Calculated properties

* sinoite (Si2N2O), (100) in-plane biaxial strain of +1.6%: GW (G0W0@PBEsol) theoretical lowest direct bandgap 6.920 eV
* aluminum gallium indium nitride (Al3GaInN5) in No. 44: HSEsol+SOC theoretical lowest direct bandgap 3.829 eV
* AuAsS2 in Pm, on the lattice of AuPS2: HSE06+D3 theoretical lowest direct bandgap 1.474 eV
* SrMg2H6 in P4/mmm, at 12 GPa: DFT (r2SCAN) theoretical lowest direct bandgap 3.147 eV
* In2Al4P3As3 in No. 156, (0001) in-plane biaxial strain of +1%: PBE0 theoretical lowest direct bandgap 2.408 eV
* K2LiInBr2Cl4 in P1: r²SCAN0 theoretical lowest direct bandgap 5.615 eV
* AlAsSiSe in No. 156: optB88-vdW theoretical lowest direct bandgap 1.218 eV
* lead titanium fluoride (PbTiF6) in No. 225: hybrid DFT (HSE06) theoretical lowest direct bandgap 5.597 eV
* cassiterite (SnO2), -3% uniaxial strain parallel to [001]: vdW-DF3-opt1 theoretical lowest direct bandgap 1.149 eV [measured: unstrained SnO2 (P42/mnm): band gap 3.6 eV (300 K, optical)]
* molybdenum sulfide (MoS2) in No. 187: revPBE0 theoretical lowest direct bandgap 2.840 eV
* rubidium sodium tantalum selenide (RbNa2TaSe4) in No. 121, under 2 GPa: SCAN+rVV10 theoretical lowest direct bandgap 2.313 eV
* ZnTiO3 in Cmc21, +3% uniaxial strain along [010], other dimensions held: optB86b-vdW theoretical lowest direct bandgap 2.441 eV [measured: unstrained ZnTiO3 (R-3): band gap 3.06 eV]
* cesium rubidium gold bromide (CsRb5Au2Br4) in No. 12, under biaxial strain of -1.5% in the (001) plane, other dimensions fixed: r²SCAN+D4 theoretical lowest direct bandgap 3.517 eV
* rubidium lithium oxide (RbLiO) in No. 129, in the KLiO lattice: hybrid DFT (HSE06) theoretical lowest direct bandgap 4.732 eV
* Fr4ClBr3 in No. 221: hybrid DFT (HSE06) theoretical lowest direct bandgap 5.038 eV, Voigt–Reuss–Hill shear modulus 5.16 GPa, E_Hill 13.39 GPa, single-crystal elastic constant C11 24.92 GPa, single-crystal elastic constant C12 4.03 GPa, single-crystal elastic constant C44 3.09 GPa
* Cu2ZnSiS4 in Pmn21, +1.5% uniaxial strain along [001]: RS-DDH theoretical lowest direct bandgap 2.640 eV [measured: unstrained Cu2ZnSiS4 (wurtz-stannite, Pmn21): smallest direct gap 3.32 eV (300 K)]